Simulation summary

BaCu3O4 (space group Cmmm), +1% biaxial strain in the (010) plane by r2SCAN -> largest local spin magnetic moment μ_spin 0.568 μB, strain energy 1.650 meV/atom, direction-averaged in-plane stress σ_ip (positive for tension) 1.732 GPa
orthorhombic CuGeO3 (space group Pmma) by HLE17 (remark: not the ground state) -> largest local spin magnetic moment μ_spin 0.606 μB
Mn2O4V (space group #12) by PBEsol+U (remark: not the ground state) -> largest local spin magnetic moment μ_spin 4.503 μB
Ba2MnO6Te (space group #225), +1.5% biaxial strain in (001), no Poisson relaxation by PBE0 (remark: not the ground state) -> largest local spin magnetic moment μ_spin 4.444 μB, strain energy 5.247 meV/atom, direction-averaged in-plane stress σ_ip (positive for tension) 3.851 GPa; vs experiment: unstrained Ba2MnO6Te (Fm-3m): ordered moment = 4.34 μB (for Mn, 2.1 K, neutron powder diffraction)
Br5ClK2V2 (space group #38) by vdW-DF2 (remark: not the ground state) -> largest local spin magnetic moment μ_spin 2.625 μB
FeMgO4 (space group #30), fixed MgRuO4 cell by HSE06 (remark: doubtful: it relaxed to a cell whose proportions differ from the given one's by over 8%) -> largest local spin magnetic moment μ_spin 2.475 μB
As2Mn2Sr (space group #164) by HISS (remark: not the ground state; doubtful: it relaxed to a cell whose proportions differ from the given one's by over 8%) -> largest local spin magnetic moment μ_spin 4.655 μB; vs experiment: As2Mn2Sr (trigonal CaAl2Si2-type, P-3m1): ordered moment = 3.6 μB (for Mn, neutron diffraction)
beta-TiBr3 (space group P63/mcm), at 3 GPa by LDA -> largest local spin magnetic moment μ_spin 0.000 μB
FeGa2Se4 (space group #111) by HSE06 (remark: not the ground state) -> largest local spin magnetic moment μ_spin 3.582 μB
F2Fe2OPb2S2 (space group #139), fixed Ba2Fe2OS2F2 cell by HSE06 -> largest local spin magnetic moment μ_spin 3.530 μB
B2FeO6Y (space group #148) by r²SCAN+rVV10 (remark: not the ground state) -> largest local spin magnetic moment μ_spin 4.133 μB
NbVF6 (space group I4/mmm) by HSE06 -> largest local spin magnetic moment μ_spin 2.404 μB